In experiments on Rh (Fm-3m), the shear modulus is 148.9 GPa (polycrystal, 293 K), the Young's modulus is 372 GPa (fcc), the Poisson's ratio is 0.27, the C11 is 413 GPa (fcc, 300 K) and the C12 is 193.5 GPa (single crystal, 300 K). Rh (Fm-3m, cubic) was studied in HSE06, where its effective isotropic shear modulus μ equals 174 GPa, its Young's modulus of a randomly oriented polycrystal equals 437 GPa, its isotropic Poisson ratio ν equals 0.253, its elastic constant C<sub>11</sub> equals 475 GPa, its elastic constant C<sub>12</sub> equals 205 GPa and its elastic constant C<sub>13</sub> equals 205 GPa. Within PBE+D3, K<sub>3</sub>Nb<sub>2</sub>AsSe<sub>11</sub> (Cc, monoclinic) is found to have a unit-cell edge length a of 14.822 Å, a lattice constant b of 12.737 Å, a lattice constant c of 9.801 Å and a unit-cell angle β of 100.17 °.